DFT results

Compound, Space group, System, Functional, Remark, Result, experimental value
In2GaAlP4, P3m1, at 2 GPa, DD-r²SCANH, -, calculated band gap 1.80 eV, "Al0.25Ga0.25In0.5P (alloy, F-43m) at ambient pressure: band gap 2.25 eV (disordered alloy, at direct-indirect crossover composition)"
tetragonal Ag2Al2Sr, I4/mmm, -, PBEsol+D3, -, calculated band gap 0.00 eV, -
tetragonal AlPS4, I-4, -, PET-OMAD-S+D3(BJ) (machine-learned potential), -, bulk modulus 29 GPa, -
Au2ZnSnS4, I-42m, on the lattice of Ag2ZnSnS4, r2SCAN meta-GGA, -, lowest optical phonon at the zone centre (negative if imaginary) -56.37 cm⁻¹, -
KLaHf2O6, C2/m, -, r2SCAN meta-GGA, without LO-TO splitting, top optical phonon 774 cm⁻¹, -
cubic Mo3Ni, Pm-3n, -, SOGGA, -, bulk modulus 277 GPa, -
hexagonal BiFTe, P6_3mc, -, DFT (PBEsol), -, volume 26.6 Å³ per atom, -
orthorhombic Ba4Cd3Sn4Zn, Imm2, -, HISS, -, calculated band gap 0.00 eV, -
hcp Ir, P6_3/mmc, "(11-20) plane strained biaxially by +3.6%, remaining dimensions unchanged", PET-OMat-S (machine-learned potential), -, lowest optical phonon at the zone centre (negative if imaginary) 89.42 cm⁻¹, -
BaAuSi, P63/mmc, -, HSE06 hybrid DFT, -, energy of formation -0.57 eV per atom, -
hexagonal AgSrZn, P-6m2, -, DFT (PBEsol), -, "density of states within about 0.2 eV of the Fermi level 0.581 states/eV per atom; mean Fermi velocity 6.084 10⁵ m/s; Drude plasma energy (mean over directions) 5.530 eV; Drude plasma energy (in the basal plane) 6.008 eV; Drude plasma energy (along c) 4.422 eV; resistivity times mean free path, ρλ (mean over directions) 13.24 10⁻¹⁶ Ω m²", -
VMnRu2, P4/mmm, -, DFT (PBEsol), -, density of states within about 0.2 eV of the Fermi level 0.659 states/eV per atom; mean Fermi velocity 3.601 10⁵ m/s; spin polarisation near the Fermi level 15.75 %; shear modulus (Hill average) 114.7 GPa; Young's modulus (Hill average) 299.6 GPa; elastic constant C11 421.2 GPa, -
tetragonal double perovskite CdO6Sr2W, I4/m, under an applied pressure of 6 GPa, PET-MAD-S 1.6 (machine-learned potential), -, volume 13.1 Å³ per atom, -
tetragonal Au2HgSiTe4, I-42m, -, MACE-MPA-0 (machine-learned potential), -, bulk modulus 42 GPa, -
orthorhombic As2BaBeSr, Cmc2_1, -, r2SCAN meta-GGA, -, bulk modulus 41 GPa, -
LuAgSeTe, R-3m, -, HSE06 hybrid DFT, -, calculated smallest direct gap 2.408 eV; hole mass (harmonic mean over directions) 0.695 m_e, -
orthorhombic HfSi6V2, C222, -, r2SCAN meta-GGA, without LO-TO splitting, top optical phonon 427 cm⁻¹, -
monoclinic AlAsIn2P2, Cm, under an applied pressure of 1.5 GPa, r2SCAN meta-GGA, without LO-TO splitting, top optical phonon 417 cm⁻¹, -
InAl3As2Sb2, R3m, -, HSE06 hybrid DFT, -, calculated smallest direct gap 1.107 eV, -
CdGeP2 chalcopyrite, -, -, HISS, -, calculated band gap 2.09 eV, band gap 1.8 eV
monoclinic ordered Sc2Se2.5S0.5, Pm, -, DFT (PBEsol), -, volume 23.3 Å³ per atom, -
orthorhombic AgAu2Cu3In3Y3, Imm2, -, SOGGA, -, calculated band gap 0.00 eV, -
CoAu2In2, P3m1, -, WC, -, density of states within about 0.2 eV of the Fermi level 0.757 states/eV per atom; spin polarisation near the Fermi level -46.45 %; largest spin moment on one atom 1.102 μB, -
rhombohedral GaInLa2O6, R-3, -, TASK, -, calculated band gap 4.98 eV, -
tetragonal Br4Cs2F2Se, I4/mmm, -, rMS-RPBEl, -, mean electron mass 1.22 electron masses, -
orthorhombic InPt2Zn, Pmm2, biaxially strained by -0.5% in the (010) plane, HSE06 hybrid DFT, without LO-TO splitting, top optical phonon 190 cm⁻¹, -
α-SSn, -, under an applied pressure of 2 GPa, DFT (PBEsol), -, calculated band gap 0.36 eV, "SSn (orthorhombic (GeS-type, Pnma)) at ambient pressure: band gap 1.09 eV (single crystal, 300 K, optical absorption)"
orthorhombic Au4Cd3La2Zn, C222, -, r²SCAN+D3(BJ)-ATM, -, energy of formation -0.59 eV per atom, -
orthorhombic AlCuSTe, I2_12_12_1, -, r2SCAN meta-GGA, without LO-TO splitting, top optical phonon 389 cm⁻¹, -
orthorhombic ordered Ga0.8In0.2Sb, Imm2, -, HSE06 hybrid DFT, -, mean electron mass 0.03 electron masses, -
LiIn2AlCl6, Fm-3m, -, rSCAN, -, volume 23.1 Å³ per atom, -
trigonal AuCuPdSn2, P3m1, -, DFT (PBEsol), -, lowest optical phonon at the zone centre (negative if imaginary) 42.44 cm⁻¹, -